Calculated properties

At the PBE+D3(BJ) level, Ba2OS in R-3m shows an average volume per atom of 26.4 A^3/atom.
According to LDA, CaFCl in P3m1 has an average volume per atom of 18.8 A^3/atom. As measured, CaFCl (P4/nmm) has a volume of 17.23 Å³/atom (diffraction).
According to PET-OMat-S (machine-learned potential), Hf3MoN4 in Pmn2_1 has an average volume per atom of 11.4 A^3/atom.
At the PBE level, ordered Si0.5Ge0.5 in P-3m1 shows an average volume per atom of 22.1 A^3/atom.
At the PET-OMat-S (machine-learned potential) level, In3P2As in I-4m2 shows an average volume per atom of 27.5 A^3/atom.
According to PBE, LiAgF2 in P4/mmm has an average volume per atom of 12.2 A^3/atom.
At the PBEsol level, ordered SrAl0.5In0.5Sn in P6_3mc shows an average volume per atom of 29.0 A^3/atom.
At the PET-OMAD-S (machine-learned potential) level, Ge3C2 in Cm shows an average volume per atom of 13.7 A^3/atom.